α-SrSiO3 in C2/c / HSE06+BSE / index of refraction n at a wavelength of 589 nm accounting for electron-hole attraction: 1.694 [experiment: refractive index = 1.637 (at 589 nm, greatest principal value, immersion method)]
S2Sr in I4/mcm, at 3 GPa / DFT-PBEsol / lowest ω_opt(Γ) (< 0 if imaginary): 40.66 cm-1 / Tr(κL)/3 at 300 K: 5.693 W m⁻¹ K⁻¹ / phonon thermal conductivity κph in the plane normal to c at 300 K: 5.660 W m⁻¹ K⁻¹ / κL,c(300 K): 5.758 W m⁻¹ K⁻¹ / average κL at 300 K (isotopically pure): 5.727 W m⁻¹ K⁻¹
ZrSi2O6 in P-31m / DFT-r2SCAN / electron band mass: 1.09 mₑ
Ba2F6Zn in P-3m1 / DFT-HSE06 / calculated smallest valence-to-conduction band gap at the same k-point: 8.342 eV
CaF2MgS in P4mm / DFT-PBEsol (remark: without LO-TO splitting) / highest optical phonon frequency at Γ: 470 cm-1
Cu2NiP4PtSr4 in Imm2 / DFT (LDA) (remark: doubtful) / near-Fermi-level density of states (DOS, window half-width ≈ 0.4 eV): 0.331 states/eV per atom
Al4PAs3 in P-4m2 / DFT-r2SCAN / unit cell dimension a: 3.978 Å / c-axis lattice parameter: 11.24 Å / ρ: 3.394 g/cc / mean nearest-neighbour (NN) spacing: 2.429 Å / minimum first-shell coordination distance d_min of As: 2.449 Å / longest As–neighbour distance in the first coordination sphere: 2.450 Å
AgPd2Sc3 in P4/mmm / DFT-HSE06 / B0: 103 GPa
Li5PS in P4/mmm / SOGGA / formation energy per atom: -0.90 eV atom⁻¹
AsGaO3 in R3m / AFQMC / cohesive energy (E_coh): 4.454 eV atom⁻¹
FeGaGe in P4/nmm / SCAN / near-Fermi-level density of states (DOS, window half-width ≈ 0.4 eV): 0.499 states/eV per atom
CsGaHg2Se4 in I222 / r2SCAN+D3(BJ)-ATM / lowest ω_opt(Γ) (< 0 if imaginary): 19.81 cm-1 / average electronic part of the relative permittivity: 5.465 / long-wavelength refractive index n∞ averaged over polarisation directions: 2.338